Simulation summary

Q: What does HSE06@PBE give for a 2D sheet of InS (indium monosulfide) in P6₃/mmc (3 ML)?
A: The electron affinity χ is 4.49 eV.

Task: estimate the r2SCAN+rVV10 result for a sheet of HfNCl in Pmmn (2 layers).
Answer: electron affinity χ 3.84 eV

Q: What does HSE06 give for the (100) surface of Sc₄YN₅ in C2/m (18.8 Å thick film)?
A: The electron affinity χ is 3.15 eV.

Q: What does HSE06@PBE give for a 2D sheet of BiSb₃Se₂Te₄?
A: The electron affinity χ is 4.28 eV.

Q: What does rev-vdW-DF2 give for a 2D sheet of PtTiSe₂Te₂ in Cm (thickness 1 layer) (remark: doubtful)?
A: The electron affinity χ is 4.83 eV.

Q: What does PBE+D3(BJ) give for a 2D sheet of ordered In₀.₅Ga₀.₅Se in P3m1 (3 ML) (remark: doubtful)?
A: The electron affinity χ is 4.49 eV.

Q: What does LDA give for a 2D sheet of BN (boron nitride) in P-6m2 (3 ML)?
A: The electron affinity χ is 1.75 eV.
In experiments on BN (cubic, F-43m), the electron affinity is -0.3 eV.

Task: estimate the revTPSS result for the (010) surface of AlInSc₃N₅ in Imm2 (9.0 Å thick film).
Answer: electron affinity χ 2.93 eV

Task: estimate the PBE+D3(BJ) result for a 2D sheet of WSSe in P-3m1 (3 ML) (remark: doubtful).
Answer: electron affinity χ 4.27 eV

Q: What does GGA-PBE give for the (100) surface of tetragonal zirconia (5.4 Å thick film)?
A: The electron affinity χ is 2.17 eV.
When ZrO2 (phase not stated) is measured, the electron affinity is 2.07 eV.

Q: What does GGA-PBE give for a (001) slab of MgS (magnesium sulfide) (thickness ≈ 10 Å, Zn substituted for the outermost Mg)?
A: The electron affinity χ is 5.27 eV.

Task: estimate the MS2 result for a sheet of VReSeS3 (remark: doubtful).
Answer: electron affinity χ 4.29 eV

Q: What does r²SCAN give for a 2D sheet of PbFI (with +1.5% equibiaxial strain applied in the sheet plane)?
A: The electron affinity χ is 4.27 eV.

Q: What does GGA-PBE give for the (110) surface of CsCl-type cesium iodide (15.9 Å thick film)?
A: The electron affinity χ is 1.40 eV.
In experiments on CsI (Pm-3m), the electron affinity is 0.1 eV.

Task: estimate the rev-vdW-DF2 result for a 2D sheet of PtS₂ (platinum disulfide) in P-3m1 (2 ML).
Answer: electron affinity χ 4.89 eV

Task: estimate the WC result for a 2D sheet of orthorhombic tin selenide in Pnma (thickness 1 layer) (remark: doubtful: the k-points may have missed a band edge, or a crossing of bands).
Answer: electron affinity χ 3.47 eV
As measured, SnSe (orthorhombic (GeS-type, Pnma)) has an electron affinity of 4.03 eV ((100) face, photoemission plus optical absorption).